compound; symmetry; system; theory; remark; result; lab value
wurtzite CdTe; P63mc; at 2 GPa; r²SCAN; doubtful: two programs disagree under PBEsol; c-axis phonon thermal conductivity κph at T = 300 K 4.906 W/mK; CdTe (F-43m) at ambient pressure: thermal conductivity 6.3 W/(m K)
tetragonal ordered Zn0.5Cd0.5Te; P-4m2, no. 115; -; GGA-PBEsol; doubtful: two programs disagree under PBEsol; c-axis phonon thermal conductivity κph at T = 300 K 5.692 W/mK; Zn0.5Cd0.5Te (alloy, F-43m): thermal conductivity 2.473 W/(m K) (295 K, photopyroelectric diffusivity and effusivity)
r-boron nitride; R3m, no. 160; +1% axial strain in the [11-20] direction; rev-vdW-DF2; doubtful: two programs disagree under rev-vdW-DF2; c-axis phonon thermal conductivity κph at T = 300 K 9.194 W/mK; unstrained BN (P63/mmc): thermal conductivity 4.8 W/(m K) (along c, 295 K, time-domain thermoreflectance)
CuInS2; P3m1; -; r²SCAN; doubtful; c-axis phonon thermal conductivity κph at T = 300 K 2.527 W/mK; CuInS2 (chalcopyrite, I-42d): thermal conductivity 0.037 W/(cm K)
rhombohedral ordered Cd0.4Hg0.4Zn0.2Se; R3m, no. 160; -; GGA-PBEsol; doubtful; c-axis phonon thermal conductivity κph at T = 300 K 0.748 W/mK; -
trigonal InGa2Al3As6; P3m1, no. 156; -; r²SCAN; doubtful; c-axis phonon thermal conductivity κph at T = 300 K 15.03 W/mK; -
rhombohedral ordered Hg0.8Zn0.2S; R3m, no. 160; -; r²SCAN; doubtful; c-axis phonon thermal conductivity κph at T = 300 K 0.562 W/mK; -
MgBr2; R-3m; -; rev-vdW-DF2; doubtful; c-axis phonon thermal conductivity κph at T = 300 K 0.887 W/mK; -
rhombohedral ordered ZnS0.4Se0.4Te0.2; R3m, no. 160; -; GGA-PBEsol; doubtful; c-axis phonon thermal conductivity κph at T = 300 K 6.271 W/mK; -
rhombohedral Ga2B2P3Sb; R3m, no. 160; -; GGA-PBEsol; doubtful; c-axis phonon thermal conductivity κph at T = 300 K 19.74 W/mK; -
trigonal GaAl5Sb3As3; P3m1, no. 156; -; GGA-PBEsol; doubtful; c-axis phonon thermal conductivity κph at T = 300 K 14.06 W/mK; -
hexagonal tungsten(IV) selenide; P63mc, no. 186; -; r2SCAN+D3(BJ); doubtful: the k-mesh, or the interpolation on it, may be too coarse; c-axis phonon thermal conductivity κph at T = 300 K 1.359 W/mK; WSe2 (P63/mmc): thermal conductivity 2.45 W/(m K) (along c, 295 K, time-domain thermoreflectance)
CdHg2S3; P3m1; -; r²SCAN; doubtful: two programs disagree under PBEsol; c-axis phonon thermal conductivity κph at T = 300 K 0.910 W/mK; -
tetragonal Al6As5Sb; P-4m2, no. 115; -; r²SCAN; doubtful; c-axis phonon thermal conductivity κph at T = 300 K 31.24 W/mK; -
InGa2AlP4; P3m1; -; GGA-PBEsol; doubtful; c-axis phonon thermal conductivity κph at T = 300 K 23.08 W/mK; -
tetragonal SnGe2; I41/amd, no. 141; -; r²SCAN; "doubtful; metallic, and in good metals electrons carry most of the heat; the lattice part leaves out scattering by electrons, so may be too high"; c-axis phonon thermal conductivity κph at T = 300 K 23.50 W/mK; -
In5P3As2; R3m; -; r²SCAN; doubtful; c-axis phonon thermal conductivity κph at T = 300 K 25.30 W/mK; -
rhombohedral ordered Mg0.25Zn0.75S0.5Te0.5; R3m, no. 160; -; r²SCAN; doubtful; c-axis phonon thermal conductivity κph at T = 300 K 4.493 W/mK; -
tetragonal ordered Sn0.5Ge0.5Se2; I-4, no. 82; -; r²SCAN; doubtful; c-axis phonon thermal conductivity κph at T = 300 K 2.780 W/mK; -
CuAu-ordered GaAlN2; P-4m2; at 12 GPa; r²SCAN; doubtful: two programs disagree under PBEsol; c-axis phonon thermal conductivity κph at T = 300 K 160.1 W/mK; -
trigonal GaSnO3; P-31m, no. 162; -; r²SCAN; doubtful; c-axis phonon thermal conductivity κph at T = 300 K 17.13 W/mK; -
rhombohedral Ge2SiN4; R3m, no. 160; -; GGA-PBEsol; doubtful; c-axis phonon thermal conductivity κph at T = 300 K 42.50 W/mK; -
Mg3Sb2; P-3m1; +1% uniaxial strain along [0001]; GGA-PBEsol; doubtful; c-axis phonon thermal conductivity κph at T = 300 K 1.854 W/mK; unstrained Mg3Sb2 (P-3m1): thermal conductivity 2.08 W/(m K) (295 K)
anatase-type SnO2; I41/amd; -; r²SCAN; doubtful: two programs disagree under PBEsol; "c-axis phonon thermal conductivity κph at T = 300 K 17.93 W/mK; orientation-averaged phonon thermal conductivity at 300 K for isotopically pure material 24.58 W/mK"; SnO2 (tetragonal, P42/mnm): thermal conductivity 51.4 W/(m K) (single crystal, along c, 298 K, laser flash)